DFT results

Compound & Symmetry & System & Method & Remark & Result & experimental value \\
\hline
MoTe2 & - & Sb substituting for Te in a sheet, 1 in 24 & PBEsol & doubtful & work function 4.9 eV & - \\
Cd3Zn3S5Te & P3m1 & Al substituting for Zn (site 1 of 3), 1 in 9 & PBE & - & lattice constant a 4.129 Å; lattice constant c 20.22 Å; mean distance from the doped site to its 4 nearest neighbours 2.348 Å; change in volume per atom 1.104 % & - \\
MgSi$_2$ & R$\bar{3}$m & neutral Mg interstitial (Mg$_{\mathrm{i}}$), 48-atom simulation cell, Mg-rich chemical potentials & PBEsol & doubtful & formation energy 1.6 eV & - \\
Sc$_2$Ge$_2$Se$_5$ & P$\bar{3}$m1 & - & rev-vdW-DF2 & - & lattice constant a 3.915 Å; lattice constant c 15.92 Å; density 4.951 g/cm³; mean distance to the nearest neighbour 2.720 Å; mean distance from Se to its 3 nearest neighbours 2.732 Å & - \\
AlGaO$_3$ & R32 & - & HSE06@PBE & - & calculated band gap 5.9 eV & AlGaO3 (alloy, R-3c): band gap 6.45 eV (film, XPS energy-loss onset) \\
silicon diselenide & Ibam & - & LDA & - & calculated band gap 1.3 eV & SiSe2 (phase not stated): band gap 2.4 eV \\
Mg$_4$Na$_3$RbF$_{12}$ & Im$\bar{3}$m & - & vdW-DF-cx & doubtful: it includes the strain energy of another functional's geometry & formation energy -3.4 eV/atom & - \\
(001)-oriented FeTaP surface & Pnma & 13.7 Å thin film & PBEsol & doubtful & density of states within about 0.2 eV of the Fermi level 0.717 states/eV per atom & - \\
Zn$_2$MgO$_3$ & P3m1 & neutral Zn vacancy (VZn) (site 2 of 4), periodic cell with 36 atoms & PBE & - & mean outward shift of the defect site's first shell of neighbours 0.295 Å; largest shift of a host atom 0.319 Å & - \\
(110)-oriented InYN$_2$ surface & P4/mmm & 7.1 Å thin film & PBEsol & - & work function 3.7 eV & - \\
(010)-oriented MoTi surface & Cmmm & 9.3 Å thin film & PBE & - & density of states within about 0.2 eV of the Fermi level 1.204 states/eV per atom & - \\
MoNbSe$_4$ & Pmma & sheet, 4L & r2SCAN+D3(BJ)-ATM & - & work function 5.7 eV & - \\
MgZnO2 & R3m & (11-20) surface, 8.1 Å film & PBEsol & - & electron affinity 3.6 eV & - \\
(100)-oriented Ga$_3$PSb$_2$ surface & Imm2 & 8.3 Å thin film & LDA & - & ionization energy 5.0 eV & - \\
(010)-oriented PdCoAs surface & Pnma & 3.7 Å thin film & PBE & - & work function 4.7 eV & - \\
Sn$_2$Cu$_3$Ag$_3$ & Pmm2 & In on the Sn site (InSn) (site 2 of 2), In doping level: 12.5% & PBEsol & doubtful & density of states within about 0.4 eV of the Fermi level 0.265 states/eV per atom & - \\